Simulation summary

We ran r2SCAN+D3(BJ) on a two-dimensional crystal of Bi4 Se3 Te3 (in-plane ε<sub>xx</sub> = ε<sub>yy</sub> = +1.5%) and found that its computed direct band gap is 1.446 eV.
When L12 TaCo3 [Pm-3m] is calculated with DFT (PBEsol), the electronic DOS in a window of about ±0.2 eV centered on the Fermi energy is 0.899 states/eV per atom and the avg. Fermi velocity v<sub>F</sub> is 2.711 10⁵ m/s.
When Ag5PS4Cl2 [Amm2] (+3% uniaxial strain along [001]) is calculated with DFT (PBEsol), the largest Ag–ligand distance in the first coordination shell is 2.601 Å and the strain averaged over the two transverse directions is -1.053 %.
When Al1 C2 V3 [No. 194] is calculated with r2SCAN+rVV10, the electronic DOS in a window of about ±0.4 eV centered on the Fermi energy is 0.463 states/eV per atom.
We ran WC on K3 O8 Ta1 [No. 121] (-0.75% isotropic strain within the (001) plane) and found that its computed direct band gap is 3.303 eV.
We ran rev-vdW-DF2 on VWSSe3 [P3m1] (on the lattice of NbWSSe3) and found that its ⟨d<sub>NN</sub>⟩ is 2.491 Å and its mean distance between the vanadium site and the 6 closest atoms is 2.453 Å.
When Mo1 S4 W1 [No. 187] is calculated with PBE+D3(BJ), the static dielectric constant ε<sub>0</sub> is 12.
We ran PBE+D3(BJ) on CdI2-type MgBr2 [P-3m1] (remark: without LO-TO splitting) and found that its highest optical phonon frequency at Γ is 303 cm⁻¹.
When C1 Si1 [No. 156] (-1.5% isotropic strain within the (0001) plane) is calculated with DFT (PBE), the static dielectric constant ε<sub>0</sub> is 10. When C1 Si1 (4H, P63mc) is measured, the static permittivity is 10 (298 K, undoped).
When Al2 Ga1 N3 [No. 36] is calculated with PBE0@PBE, the computed direct band gap is 5.420 eV. In the lab, Al2 Ga1 N3 (alloy, P63mc) shows a band gap of 4.87 eV (film, optical transmittance and reflectance).
When H4 K4 Ni1 Pt1 [No. 123] (-3% axial strain in the [110] direction) is calculated with B3LYP, the computed band gap is 1.2 eV.
When Ge1 O4 Zr1 [No. 113] is calculated with DFT (PBE) (remark: doubtful: it includes the strain energy of another functional's geometry), the formation energy from the elements is -2.4 eV per atom.
We ran WC on Al1 Ga2 N4 Y1 [No. 111] and found that its formation energy from the elements is -0.9 eV per atom.
We ran r2SCAN meta-GGA on Ga2 O6 Pb1 Zn1 [No. 187] and found that its formation energy from the elements is -1.2 eV per atom.
We ran DFT (PBEsol) on Sr2ZrSnO6 [P4/m] (-0.5% biaxial strain in the (110) plane) and found that its hole effective mass m<sub>h</sub>* harmonically averaged over directions is 1.125 m0, its E(ε) − E(0) is 0.877 meV atom⁻¹ and its avg. in-plane stress (+ = tension) is -1.815 GPa.
We ran DFT (PBEsol) on PbSrTi2O6 [P4mm] (+3% uniaxial strain along [110]) (remark: doubtful) and found that its hole effective mass m<sub>h</sub>* harmonically averaged over directions is 1.481 m0.
When hcp Ni is calculated with DFT (PBEsol), the volume is 10 Å^3/atom. Experiment gives Ni (Fm-3m) a volume of 10.94 Å³/atom (293 K, diffraction).
We ran HSEsol on wurtzite CdS [P63mc] and found that its computed direct band gap is 2.014 eV. Measurements on it find a band gap of 2.42 eV (wurtzite, at Γ).
We ran DFT-LDA on inverse perovskite LiSrH3 [Pm-3m] and found that its bulk modulus K is 51 GPa.
When Al1 As5 Ga7 P3 [No. 6] (-2% isotropic strain within the (001) plane) is calculated with PET-OMAD-S (machine-learned potential), the volume is 21 Å^3/atom.
We ran DFT (PBE) on B2 Co1 Fe1 [No. 31] (strained +2.4% in shear between [001] and [100]) and found that its ⟨d<sub>NN</sub>⟩ is 1.950 Å, its minimum distance from Co to its nearest neighbors is 2.084 Å and its largest Co–ligand distance in the first coordination shell is 2.136 Å.
We ran PET-MAD-S 1.6 (machine-learned potential) on Cd1 Cu1 Ga1 O3 [No. 156] (at a pressure of 4 GPa) and found that its volume is 11 Å^3/atom.
We ran DFT (PBE) on HgCdC2O6 [R-3] (+1.5% biaxial strain in the (0001) plane) and found that its electron band mass is 0.57 m0.
We ran DFT (PBE) on C6 Cr21 Ga2 [No. 225] and found that its unit cell dimension a is 10.62 Å.
We ran MACE-MPA-0 (machine-learned potential) on PdTe2 [P-3m1] (-0.8% biaxial strain in the (0001) plane) and found that its E(ε) − E(0) is 1.007 meV atom⁻¹ and its avg. in-plane stress (+ = tension) is -0.800 GPa.
When Ge2 N8 Si3 Sn1 [No. 6] is calculated with DFT (PBEsol) (remark: without LO-TO splitting), the highest optical phonon frequency at Γ is 989 cm⁻¹.
We ran DFT (PBEsol) on In2 S1 Te1 [No. 166] (at a pressure of 1 GPa) and found that its ΔV/V<sub>0</sub> is -1.675 %.
We ran DFT (PBE) on c-TiS<sub>2</sub> (at a pressure of 2 GPa) and found that its unit cell dimension a is 9.693 Å, its density is 3.268 g cm⁻³, its ⟨d<sub>NN</sub>⟩ is 2.421 Å, its minimum distance from S to its nearest neighbors is 2.421 Å, its largest S–ligand distance in the first coordination shell is 2.421 Å and its ΔV/V<sub>0</sub> is -3.831 %. When TiS2 (P-3m1) at ambient pressure is measured, the density is 3.22 g/cm³ (293 K).
We ran DFT-LDA on Ge1 Mg1 O2 [No. 38] (remark: doubtful: it includes the strain energy of another functional's geometry) and found that its formation energy from the elements is -2.0 eV per atom.
When Se1 Te1 W1 [No. 160] is calculated with DFT (PBEsol) (remark: doubtful: it includes the strain energy of another functional's geometry), the formation energy from the elements is -0.2 eV per atom.
We ran PET-OMAD-S (machine-learned potential) on F6 K2 Na1 Sc1 [No. 123] (ordered P4/mmm structure with 67% unlike-atom pairs) and found that its volume is 15 Å^3/atom. Experimentally, F6 K2 Na1 Sc1 (Fm-3m) has a volume of 15.20 Å³/atom (diffraction).
We ran PET-OMat-S (machine-learned potential) on ZnTe [Cmcm] and found that its formation energy from the elements is -0.2 eV per atom. Experimentally, ZnTe (F-43m) has a formation enthalpy of -119 kJ/mol (at 298 K).